Shear modulus, by material and method

α-Zr
- calculated, DFT-PBE: 34.14 GPa
- calculated, DFT-PBEsol: 31.68 GPa
- calculated, DFT-HSE06: 52.6 GPa
- calculated, revPBE: 35.9 GPa
- calculated, revPBE+D3: 35.4 GPa
- lab: 36.1 GPa (low reliability)
- lab: 34.8 GPa
- lab: 35 GPa (hcp)
- lab: 36.4 GPa (single crystal, Hill average of measured single-crystal constants)

α-Gd
- calculated, DFT-HSE06: 28 GPa
- calculated, DFT-PBEsol: 24 GPa
- calculated, PBE0: 30 GPa
- calculated, DFT (LDA): 24.8 GPa
- calculated, DFT-r2SCAN: 26 GPa
- lab: 22.3 GPa (hcp, 293 K)

B1 RbCl
- calculated, DFT-PBE: 7.67 GPa
- calculated, PET-OMAD-S (machine-learned potential): 8.41 GPa
- calculated, DFT-HSE06: 8.05 GPa
- calculated, PBE+D3(BJ): 8.22 GPa
- calculated, DFT-PBEsol: 8.41 GPa
- lab: 7.63 GPa
- lab: 7.4 GPa (polycrystal, 298 K)
- lab: 7.5 GPa (cubic, 293 K, polycrystal average from single-crystal data)

fluorite EuF2
- calculated, optB88-vdW: 30.3 GPa
- calculated, DFT-PBE: 29 GPa
- calculated, PBE0: 32.4 GPa
- calculated, DFT-r2SCAN: 33 GPa
- calculated, DFT-HSE06: 32.2 GPa
- lab: 30.79 GPa (fluorite, single crystal, 300 K, Hill average of single-crystal constants, ultrasonic pulse)
- lab: 30.81 GPa (fluorite, 300 K, Hill average, ultrasonic pulse)

α2-Ti3Al
- calculated, DFT-r2SCAN: 65 GPa
- calculated, DFT-PBEsol: 63 GPa
- calculated, r2SCAN+rVV10: 66 GPa
- calculated, DFT-PBE: 61 GPa
- lab: 59 GPa

alpha-Fe2O3 (R-3c)
- calculated, DFT-PBEsol: 75 GPa
- calculated, DFT-HSE06: 94 GPa
- calculated, PBE0: 93.9 GPa
- calculated, DFT (LDA): 125 GPa
- calculated, DFT-r2SCAN: 87 GPa
- lab: 91 GPa (hematite, 298 K)
- lab: 92.8 GPa (hematite, 298 K)

NaCl-type SrO
- calculated, DFT-r2SCAN: 59.96 GPa
- calculated, DFT-HSE06: 59.07 GPa
- calculated, AM05: 57.8 GPa
- calculated, DFT-PBE: 55.41 GPa
- calculated, PBE0: 59.6 GPa
- lab: 58.69 GPa (rock salt, single crystal, 298 K, Hill average from single-crystal constants, ultrasonic pulse)
- lab: 58.7 GPa

rutile TiO2 (P42/mnm)
- calculated, DFT-HSE06: 126.6 GPa
- calculated, DFT-r2SCAN: 120 GPa
- calculated, HSE06+D3: 127 GPa
- calculated, PBE0: 127 GPa
- calculated, DFT-PBEsol: 111.6 GPa
- lab: 111.5 GPa (polycrystal, 298 K, density 4250 kg/m3, read from graph)